DFT results

compound	symmetry	case	method	remark	result	experimental value
tantalum vanadium niobium oxide TaVNb₂O₁₀	#8	-	r²SCAN	doubtful: the cells may differ in a second way, such as a distortion that only some of them made, so their differences needn't come from the stated change	shortest V–neighbor distance in the first coordination shell 1.654 Å; longest V bond length in the first coordination shell 2.106 Å	-
scandium bismuth oxide Sc₃BiO₆	#146	-	GGA-PBEsol	-	volume per atom 12.5 Å^3/atom	-
Ge5Si11	Pm	+1% biaxial strain in the (010) plane	PET-OMAD-S (machine-learned potential)	-	volume per atom 21.1 Å^3/atom	-
LiInO2	I41/amd	-	GGA-PBEsol	-	volume per atom 10.9 Å^3/atom	-
HfZrTiSiO₈	#3	-2% biaxial strain parallel to (100)	LDA	doubtful	hole effective mass m_h* harmonically averaged over directions 2.492 m_e	-
barium titanium oxide BaTiO₃	#6	-	GGA-PBE	-	volume per atom 13.4 Å^3/atom	BaTiO3 (R3m): volume 12.84 Å³/atom (diffraction)
InGaSb2	P3m1	-	GGA-PBEsol	-	volume per atom 31.5 Å^3/atom	-
C15 CaAl₂	-	-	GGA-PBEsol	-	density of states N(E) averaged over approximately E_F ± 0.2 eV 0.469 states/eV per atom	-
macedonite (PbTiO₃)	-	-	LDA (VWN)	-	calculated electronic band gap 1.64 eV	-
Ge2SbInO5	P3m1	-	rev-vdW-DF2	-	formation energy per atom -1.05 eV per atom	-
rock salt ScP	#225	-	MACE-MPA-0 (machine-learned potential)	without LO-TO splitting	highest Γ-point phonon frequency 301 cm-1	-
AgScSb₂O₇	#119	pressurized to 2.5 GPa	r²SCAN0	-	calculated electronic band gap 1.81 eV	-
sodium bismuth oxide NaBiO₂	#15	uniaxially strained by -1.5% along [001]	GGA-PBE	-	volume per atom 16.0 Å^3/atom	unstrained NaBiO2 (C2/c): volume 15.60 Å³/atom (diffraction)
Ge₄S₂SeTe	#6	-	r²SCAN	-	calculated electronic band gap 0.75 eV	-
SnGeSe₂	#31	+0.8% biaxial strain parallel to (010)	rev-vdW-DF2	-	hole effective mass m_h* harmonically averaged over directions 0.241 m_e; strain energy 0.738 meV atom⁻¹; mean in-plane normal stress in the tension-positive convention 0.650 GPa	-
Ag2CeYSe4	C2/m	-	GGA-PBEsol	-	largest on-site spin moment 0.933 μB	-
iridium germanide Ir₃Ge₇	#229	uniaxially strained by +0.5% along [001]	PET-MAD-S 1.6 (machine-learned potential)	-	volume per atom 16.6 Å^3/atom	-
Sc₂O₂Se	#139	-	GGA-PBEsol	-	m_e* 2.91 m_e	-
lithium aluminum sulfide LiAlS₂	#47	-	GGA-PBE	-	hole effective mass m_h* harmonically averaged over directions 0.641 m_e	-
Zr₂TaNbS₄Se₄	-	2D sheet, biaxial strain ε_∥ = -0.75%	GGA-PBEsol	-	strain energy 1.490 meV atom⁻¹; mean in-plane 2D stress (positive = tensile) -0.776 N/m	-
alpha-quartz SiO2	P3221	+2.4% uniaxial strain along [0001], other dimensions held	SevenNet-0+D3(BJ) (machine-learned potential)	-	strain energy 2.193 meV atom⁻¹; uniaxial stress (tension positive) 2.307 GPa	-
cadmium yttrium niobium oxide Cd₂YNbO₆	#9	-	r²SCAN	-	volume per atom 14.8 Å^3/atom	-
δ′-NbN	#194	-	LDA	-	volume per atom 10.2 Å^3/atom	volume 10.55 Å³/atom (diffraction)
Pb₂SbVO₆	#38	uniaxially strained by -1% along [010]	GGA-PBEsol	-	density of states N(E) averaged over approximately E_F ± 0.2 eV 0.285 states/eV per atom; spin polarisation near the Fermi level 83.13 %; largest on-site spin moment 1.385 μB; strain energy 0.862 meV atom⁻¹; uniaxial stress (tension positive) -1.971 GPa	-
molybdenum rhenium sulfide Mo₃ReS₈	#25	(010) biaxial strain, ε_∥ = -3%, ε_⊥ = 0	PBE+D3(BJ)	-	calculated electronic band gap 0.00 eV	-
hafnium nitride Hf₃N₄	#220	-	GGA-PBEsol	without LO-TO splitting	highest Γ-point phonon frequency 797 cm-1	-
hafnium ruthenium cobalt arsenide Hf₃Ru₂CoAs₃	#38	-	GGA-PBE	-	density of states N(E) averaged over approximately E_F ± 0.2 eV 0.532 states/eV per atom	-
CoCu intermetallic	#187	-	revTPSS	-	calculated electronic band gap 0.00 eV	-
hafnium molybdenum carbide Hf₂Mo₂C₃	#160	+3% biaxial strain parallel to (11-20)	PW91	-	density of states N(E) averaged over approximately E_F ± 0.2 eV 0.618 states/eV per atom	-
molybdenum tungsten sulfide MoW₃S₈	#44	-1.6% biaxial strain parallel to (001)	optB88-vdW	-	calculated min. direct gap 1.511 eV	Mo0.25W0.75S2 (alloy, P63/mmc): optical gap 1.9 eV (1 layer, reflectance contrast at room temperature)
TaMo₃S₅Se₃	#6	uniaxially strained by +0.75% along [001]	optB88-vdW	-	volume per atom 20.1 Å^3/atom	-
MnRhCd₂ intermetallic	#225	pressurized to 6 GPa	GGA-PBEsol	-	magnetic moment per atom 0.90 Bohr magnetons per atom	-